r²SCAN predicts that SrZrGe2O7 in C2 has a G of 52.0 GPa, a Young modulus of 136 GPa, a Poisson ratio (ν) of 0.31, a density of 4.72 g/cm³, a K of 113 GPa and an elastic anisotropy index Aᵁ of 1.3.
r²SCAN gives rhombohedral CrAuSe2 in #166 a G of 23.9 GPa, a Young modulus of 64.3 GPa, a Poisson ratio (ν) of 0.35, a density of 7.51 g/cm³, a K of 60.4 GPa and an elastic anisotropy index Aᵁ of 3.9.
r²SCAN predicts that monoclinic RhRb2Cs2O4 in #12 has a G of 12.5 GPa, a Young modulus of 33.1 GPa, a Poisson ratio (ν) of 0.32, a density of 4.85 g/cm³, a K of 28.7 GPa and an elastic anisotropy index Aᵁ of 1.7.
r²SCAN predicts that trigonal AlZn6Ca2 in #164 has a G of 13.3 GPa, a Young modulus of 37.3 GPa, a Poisson ratio (ν) of 0.40, a density of 4.99 g/cm³, a K of 62.3 GPa and an elastic anisotropy index Aᵁ of 53.
r²SCAN predicts that orthorhombic Pd3RhSi2 in #26 has a G of 56.1 GPa, a Young modulus of 153 GPa, a Poisson ratio (ν) of 0.37, a density of 9.54 g/cm³, a K of 193 GPa and an elastic anisotropy index Aᵁ of 1.3.
r²SCAN predicts that Ti7Co6 in R-3m has a G of 64.3 GPa, a Young modulus of 170 GPa, a Poisson ratio (ν) of 0.32, a density of 6.65 g/cm³, a K of 161 GPa and an elastic anisotropy index Aᵁ of 0.82.
r2SCAN+rVV10 gives cubic HfAg3S4 in #215 a G of 8.3 GPa, a Young modulus of 22.5 GPa, a Poisson ratio (ν) of 0.36, a density of 4.74 g/cm³, a K of 26.6 GPa and an elastic anisotropy index Aᵁ of 5.0.
When Mn2GeO4 (Pnma) is measured, the density is 4.82 g/cm³ (α, olivine type, X-ray density) and the bulk modulus is 123 GPa (olivine, powder, 300 K, high-pressure synchrotron x-ray diffraction). r2SCAN+U gives olivine Mn2GeO4 a G of 46.8 GPa, a Young modulus of 124 GPa, a Poisson ratio (ν) of 0.33, a density of 4.78 g/cm³, a K of 118 GPa and an elastic anisotropy index Aᵁ of 0.32.
r²SCAN predicts that cubic VNi3S4 in #215 has a G of 26.0 GPa, a Young modulus of 67.0 GPa, a Poisson ratio (ν) of 0.29, a density of 4.10 g/cm³, a K of 53.2 GPa and an elastic anisotropy index Aᵁ of 1.0.
r²SCAN gives rhombohedral CuPt3Sc4 in #166 a G of 46.2 GPa, a Young modulus of 124 GPa, a Poisson ratio (ν) of 0.35, a density of 9.82 g/cm³, a K of 135 GPa and an elastic anisotropy index Aᵁ of 0.17.
r²SCAN predicts that rhombohedral AlNi8Zr3 in #160 has a G of 77.3 GPa, a Young modulus of 203 GPa, a Poisson ratio (ν) of 0.31, a density of 8.02 g/cm³, a K of 181 GPa and an elastic anisotropy index Aᵁ of 0.16.
r²SCAN predicts that Zr5Fe4Zn in P4/mmm has a G of 47.0 GPa, a Young modulus of 125 GPa, a Poisson ratio (ν) of 0.33, a density of 7.40 g/cm³, a K of 120 GPa and an elastic anisotropy index Aᵁ of 0.51.
r2SCAN+U predicts that BaSrFe2O6 in P4/mmm has a G of 98.0 GPa, a Young modulus of 243 GPa, a Poisson ratio (ν) of 0.24, a density of 6.03 g/cm³, a K of 157 GPa and an elastic anisotropy index Aᵁ of 0.14.
r²SCAN gives orthorhombic RuLa2C4 in #72 a G of 46.2 GPa, a Young modulus of 124 GPa, a Poisson ratio (ν) of 0.34, a density of 6.40 g/cm³, a K of 127 GPa and an elastic anisotropy index Aᵁ of 1.2.
r²SCAN gives Sc9ZrAl2 in P4/mmm a G of 35.3 GPa, a Young modulus of 89.4 GPa, a Poisson ratio (ν) of 0.27, a density of 3.35 g/cm³, a K of 63.3 GPa and an elastic anisotropy index Aᵁ of 1.5.
r²SCAN predicts that La2AuGe in P21/m has a G of 22.4 GPa, a Young modulus of 60.3 GPa, a Poisson ratio (ν) of 0.34, a density of 8.14 g/cm³, a K of 64.3 GPa and an elastic anisotropy index Aᵁ of 1.2.